First-principles data

Q: What does DFT-PBEsol give for wurtzite GaN with Ca on 16.7% of the cation sites and Ti on 16.7% of the cation sites (stress-free, one quasi-random Ga32Ca8Ti8N48 cell) (remark: not checked against measurements)?
A: The lattice constant a is 3.300 Å and the lattice constant c is 5.246 Å.

Q: What does DFT-PBEsol give for L12 ScPd3 (Pm-3m)?
A: The lattice constant a is 3.9422 Å.
When ScPd3 (Pm-3m) is measured, a = 3.969 Å (diffraction).

Task: estimate the r²SCAN+rVV10 result for the anatase polymorph of TiO2 ((100) film at -3% biaxial strain, space group Imma, the ideal anatase cell's axes) (remark: not checked against measurements; its symmetry isn't settled).
Answer: lattice constant a 3.866 Å, lattice constant b 3.662 Å, lattice constant c 9.242 Å and volume per formula unit 32.70 Å³

Q: What does DFT-PBEsol give for wz-GaN with a cation-site Sc concentration of 58.3% (σ = 0, single SQS configuration, Sc28Ga20N48)?
A: The lattice constant a is 3.471 Å and the lattice constant c is 4.817 Å.

Task: estimate the DFT-PBEsol result for (Al, F) co-substituted perovskite SrHfO3 (1 Al on Hf sites and 1 F on O sites per 8 formula units) (minimum-energy configuration among those sampled, fully optimized, P1 symmetry, a ≤ b ≤ c in pseudocubic notation) (remark: not checked against measurements).
Answer: lattice constant a 4.037 Å, lattice constant b 4.040 Å, lattice constant c 4.055 Å, volume per formula unit 66.12 Å³, mean bond angle at the anions that join octahedra 158.5 degrees and largest deviation of a cell angle from 90° 0.1 degrees

Q: What does DFT (r2SCAN) give for the fcc-Ag0.917Zn0.083 random alloy?
A: The lattice constant a is 4.084 Å, the mean Ag-Ag bond length is 2.894 Å, the mean Ag-Zn bond length is 2.857 Å and the mean Zn-Zn bond length is 2.889 Å.

Q: What does RPBE give for γ-CuTi?
A: The lattice constant a is 3.1539 Å and the lattice constant c is 5.9845 Å.
In the lab, CuTi (P4/nmm) shows a = 3.107, c = 5.919 Å (γ, B11).

Q: What does DFT (LDA) give for a rutile cell of 8 TiO2 formula units with substitution of 1 Al for Ti and 1 F for O ((001) epilayer, 0% biaxial strain, most stable atomic arrangement identified, sp. gr. Cm, ideal rutile crystal axes chosen so that a ≤ b) (remark: not checked against measurements)?
A: The lattice constant a is 4.537 Å, the lattice constant b is 4.537 Å, the lattice constant c is 2.914 Å, the volume per formula unit is 30.00 Å³ and the largest deviation of a cell angle from 90° is 0.8 degrees.

Task: estimate the r²SCAN+rVV10 result for Al0.75Sc0.25N in the flat-layer P6_3/mmc-type hexagonal structure (planarity imposed), 4.17% of cation sites occupied by La (σ = 0, single SQS configuration, Al34Sc12La2N48) (remark: not checked against measurements).
Answer: lattice constant a 3.442 Å and lattice constant c 4.324 Å

Q: What does DFT (LDA) give for Hf0.5Zr0.5O2, polar orthorhombic Pca21 structure, O sublattice 3.12% vacant with no charge compensation ((111) thin film under +2% biaxial strain, one quasirandom Hf16Zr16O62 supercell) (remark: not checked against measurements)?
A: The lattice constant a is 5.241 Å, the lattice constant b is 5.043 Å and the lattice constant c is 5.025 Å.

Q: What does DFT (LDA) give for polar orthorhombic (Pca21) HfO2 with Y on 6.25% of the cation sites and compensating vacancies on 1.56% of the O sites ((111) thin film under +3% biaxial strain, one quasirandom Hf30Y2O63 supercell) (remark: not checked against measurements)?
A: The lattice constant a is 5.251 Å, the lattice constant b is 5.059 Å and the lattice constant c is 5.073 Å.

Q: What does DFT (r2SCAN) give for Heusler Rh2CuSn (Fm-3m)?
A: The lattice constant a is 6.154 Å.
In the lab, Rh2CuSn (Fm-3m) shows a = 6.146 Å (Heusler).

Q: What does DFT (r2SCAN) give for cubic PdSiSr (P213)?
A: The lattice constant a is 6.527 Å.
In experiments on it, a = 6.5 Å.

Task: estimate the DFT (r2SCAN) result for layered hexagonal Al0.67Sc0.33N (layers constrained to be planar) doped with 18.8% Be on the cation sublattice and charge-compensated by 6.25% vacancies on the N sublattice (σ = 0, single SQS configuration, Al23Sc16Be9N45) (remark: not checked against measurements).
Answer: lattice constant a 3.411 Å and lattice constant c 4.267 Å

Q: What does r²SCAN+rVV10 give for rock salt-type AlN:Mg,V (16.7% Mg, 8.33% V, relative to all cations) (σ = 0, single SQS configuration, Al36Mg8V4N48) (remark: not checked against measurements)?
A: The lattice constant a is 4.093 Å.

Q: What does r²SCAN+rVV10 give for polar orthorhombic (Pca21) ZrO2 with La on 6.25% of the cation sites and F on 3.12% of the anion sites (stress-free, one quasi-random Zr30La2O62F2 cell) (remark: not checked against measurements)?
A: The lattice constant a is 5.308 Å, the lattice constant b is 5.104 Å and the lattice constant c is 5.130 Å.

Task: estimate the DFT-PBEsol result for Sr-site-substituted SrTiO3 in the perovskite structure (4 Ca per 8 f.u.) (single quasirandom Pm structure, (001) thin film at a biaxial misfit strain of +1%, pseudocubic lattice parameters a ≤ b) (remark: not checked against measurements; for one orientation of the dopants).
Answer: lattice constant a 3.902 Å, lattice constant b 3.902 Å, lattice constant c 3.814 Å and volume per formula unit 58.07 Å³

Task: estimate the r²SCAN+rVV10 result for (Y, Al) co-substituted perovskite CaTiO3 (4 Y on Ca sites and 4 Al on Ti sites per 8 formula units) (single SQS, zero stress, space group P1, pseudocubic axes with a ≤ b ≤ c) (remark: not checked against measurements).
Answer: lattice constant a 3.734 Å, lattice constant b 3.763 Å, lattice constant c 3.764 Å and volume per formula unit 52.87 Å³

Task: estimate the r²SCAN+rVV10 result for rock salt AlN with In on 16.7% of the cation sites (stress-free, one quasi-random Al40In8N48 cell) (remark: not checked against measurements).
Answer: lattice constant a 4.162 Å

Task: estimate the DFT-PBEsol result for fluorite-type platinum dialuminide.
Answer: lattice constant a 5.896 Å
Measurements on PtAl2 (Fm-3m) find a = 5.922 Å (cubic).

Task: estimate the DFT-PBEsol result for polar orthorhombic (Pca21) ZrO2 with C on 3.12% of the cation sites (σ = 0, single SQS configuration, Zr31CO64) (remark: not checked against measurements).
Answer: lattice constant a 5.255 Å, lattice constant b 5.057 Å and lattice constant c 5.073 Å

Q: What does DFT-PBEsol give for zb-GaN:Dy with Dy on 33.3% of cation sites (σ = 0, single SQS configuration, Ga32Dy16N48) (remark: not checked against measurements)?
A: The lattice constant a is 4.738 Å.

Task: estimate the DFT (r2SCAN) result for polar orthorhombic (Pca21) HfO2 with Ca on 3.12% of the cation sites and compensating vacancies on 1.56% of the O sites ((001) thin film under -1% biaxial strain, one quasirandom Hf31CaO63 supercell) (remark: not checked against measurements).
Answer: lattice constant a 5.198 Å, lattice constant b 4.983 Å and lattice constant c 5.111 Å

Task: estimate the DFT-PBEsol result for vacancy-compensated ZB Al0.83Sc0.17N (2.08% of cation sites and 2.08% of N sites vacant) (σ = 0, single SQS configuration, Al39Sc8N47).
Answer: lattice constant a 4.458 Å